First-principles data

ordered Sc₀.₅In₀.₅N (Cmmm, #65)
functional: PET-OMat-S (machine-learned potential)
formation enthalpy: -0.8 eV atom⁻¹

RuCo11 (Pmm2)
functional: MACE-MPA-0 (machine-learned potential)
formation enthalpy: 0.0 eV atom⁻¹

LiB (P6₃/mmc, #194)
functional: r2SCAN
formation enthalpy: -0.2 eV atom⁻¹

ZrSi₃O₈ (P2/m, #10)
functional: MACE-MPA-0 (machine-learned potential)
formation enthalpy: -2.8 eV atom⁻¹

hexagonal Laves phase YRu₂
functional: r2SCAN
formation enthalpy: -0.3 eV atom⁻¹

MgNb₂O₆ (P2₁/c, #14)
functional: PBEsol
formation enthalpy: -2.8 eV atom⁻¹
expt.: MgNb2O6 (Pbcn): formation enthalpy -2576 kJ/mol (powder, DSC heat of reaction of MgO with Nb2O5)

SnC₃O₈ (C2, #5)
functional: SevenNet-0 (machine-learned potential)
formation enthalpy: -1.0 eV atom⁻¹

ordered Cd₀.₂Mg₀.₈O (Cm, #8)
functional: PBEsol
formation enthalpy: -2.3 eV atom⁻¹